First-principles data

formula; space group; case; lab value; method; remark; result
rocksalt BaS; -; -1% biaxial strain in the (001) plane; unstrained BaS (rock salt, Fm-3m): band gap 3.8 eV (indirect); PBE+D3(BJ)+SOC; -; computed bandgap 2.06 eV
VNbCB; P3m1; -; -; DFT-r2SCAN; -; room-temperature resistivity 13.6 μΩ-cm
BN; P-6m2; -; BN (hexagonal (h-BN), P63/mmc): smallest direct gap 6.45 eV (film, doped, 300 K, photocurrent excitation spectroscopy); DFT-HSE06; -; computed minimum vertical band gap 5.842 eV
B6La; Pm-3m; -; formation enthalpy -400.4 kJ/mol (298 K, solution calorimetry in Pt); DFT-PBEsol; -; formation energy -0.56 eV atom⁻¹
cubic Laves phase LuAl2; Fd-3m; -; -; DFT-r2SCAN; -; "e-ph coupling constant 0.352; electron mean free path (EMFP) at 300 K 7.955 nm"
marcasite-type OsP2; -; -; -; GW (G0W0 from LDA); doubtful: the step to a band edge, which was taken from another method's bands, may not hold here; computed minimum vertical band gap 0.784 eV
N3Nb2Ta; P-62m; on the lattice of TaW2N3; -; DFT-PBEsol; -; "mean NN distance 2.184 Å; average distance from the Nb site to its 6 nearest neighbors 2.198 Å"
A15 InNb3; -; -; volume 18.64 Å³/atom (diffraction); PET-OMAD-S (machine-learned potential); -; volume 18.2 Å³/atom
hexagonal SZn; -; -1% uniaxial strain along [0001]; unstrained SZn (F-43m): highest zone-centre phonon 278 cm⁻¹ (at 16 K, by Raman scattering); DFT-PBEsol; without LO-TO splitting; highest Γ-point phonon frequency 342 cm⁻¹
magnesite (CMgO3); R-3c; -; thermal conductivity 7.32 W/(m K) (polycrystal, 99% dense, 308 K, steady state), thermal conductivity 5.84 W/(m K) (magnesite, 293 K), thermal conductivity 5.83 W/(m K) (magnesite, polycrystal, 298 K); PET-MAD-S 1.6+D3(BJ) (machine-learned potential); -; "direction-averaged lattice contribution to the thermal conductivity at 300 K 18.05 W/m·K; lattice thermal conductivity perpendicular to the c axis at 300 K 17.84 W/m·K; c-axis lattice thermal conductivity at 300 K 18.46 W/m·K; Tr(κL)/3 at 300 K with zero isotopic mass variance 18.50 W/m·K"
F3In; R-3c; -; -; DFT-PBEsol; -; conduction-band effective mass 0.49 mₑ
Al4AsP3; P-43m; -; -; PET-OMat-S (machine-learned potential); -; "longitudinal wave velocity of the polycrystalline aggregate 7.224 km/s; transverse sound velocity vt of the polycrystalline aggregate 4.116 km/s; θD from elastic constants 489.8 K"
InLi2Pt; F-43m; -; -; DFT-PBEsol; -; volume 15.6 Å³/atom
Mo; Im-3m; -; volume 15.57 Å³/atom (diffraction); DFT-r2SCAN; -; volume 15.7 Å³/atom
B3InN4; P-43m; +0.75% biaxial strain in the (001) plane; -; DFT-PBEsol; -; "Poisson's ratio (Voigt–Reuss–Hill average) 0.267; longitudinal wave velocity of the polycrystalline aggregate 9.410 km/s; transverse sound velocity vt of the polycrystalline aggregate 5.303 km/s; θD from elastic constants 877.0 K"
anatase O2Ti; -; +2% biaxial strain in the (001) plane, other dimensions held; unstrained O2Ti (anatase, I41/amd): smallest direct gap 3.5 eV; GFN1-xTB (tight binding); -; computed minimum vertical band gap 1.755 eV